Calculated properties

crystal  space group  system  functional  remark  result  observed
MgRh2ZnGa2 intermetallic  P-3m1  -  PET-MAD-S 1.6 (machine-learned potential)  -  bulk modulus 124 GPa  -
RbGeO6I  P312  -  PBEsol+D3(BJ)  without LO-TO splitting  highest zone-center phonon frequency 694 cm-1  -
TiPtAu intermetallic  P4/nmm  -  MACE-MPA-0 (machine-learned potential)  -  elastic constant C44 77.00 GPa; Poisson's ratio (Hill average) 0.340  -
BeZnGe2N4  I-4  -  DFT (PBEsol)  -  hole mass (harmonic mean over directions) 0.496 m_e; shear modulus (Hill average) 117.5 GPa; Young's modulus (Hill average) 292.4 GPa; elastic constant C11 282.3 GPa; elastic constant C12 136.4 GPa  -
Be2Al2Si2P3N3  P1  -  PBEsol+D3(BJ)  doubtful: it includes the strain energy of another functional's geometry  energy of mixing from BeAlSiN3 and BeAlSiP3 in the Cc structure 221.9 meV/atom  -
Cr2CuRuNi2Ga2  C222  -  PET-OMat-S (machine-learned potential)  not the ground state  volume 12.7 Å³/atom  -
AgGaAl5 intermetallic  P4/mmm  -  hybrid DFT (HSE06)  -  formation energy 0.07 eV/atom  -
copper phosphide Cu2P  Fm-3m  -  DFT-LDA  -  volume 12.9 Å³/atom  -
AgAlSiTe4  I-4  -  PET-OMAD-S (machine-learned potential)  -  shear modulus (Hill average) 19.37 GPa; Young's modulus (Hill average) 48.49 GPa; elastic constant C11 46.00 GPa; elastic constant C12 22.83 GPa; elastic constant C13 25.58 GPa; elastic constant C33 54.19 GPa  -
orthorhombic lanthanum scandate  Pnma  biaxial ε_∥ = -0.8%, (001) plane  SevenNet-0 (machine-learned potential)  -  volume 13.5 Å³/atom  unstrained LaScO3 (Pnma): volume 13.31 Å³/atom (diffraction)
zinc nitride ZnN6  C2  biaxial ε_∥ = -0.8%, (001) plane  DFT (r2SCAN)  -  lattice constant a 10.89 Å; lattice constant b 5.585 Å; density 2.546 g/cm³; mean distance to the nearest neighbour 1.279 Å; longest distance from N to its first shell of neighbours 1.221 Å; strain normal to the (001) plane 0.468 %  -
CdI2-type hafnium diselenide  -  under uniaxial strain of -1.6% in the [1-100] direction  rVV10  -  volume 25.5 Å³/atom  -
indium aluminum oxide InAlO3  P2_1/m  -  optB88-vdW  -  volume 13.1 Å³/atom  -
magnesium tin selenide MgSn4Se5  R-3m  biaxial ε_∥ = -0.5%, (0001) plane  PET-OMat-S (machine-learned potential)  -  volume 26.4 Å³/atom  -
Tl2CdGeS4  I-42m  -  r2SCAN+SOC  -  mean electron effective mass 0.45 m_e  -
SnPbGeSi  I2_12_12_1  -  PET-OMAD-S (machine-learned potential)  -  volume 28.7 Å³/atom  -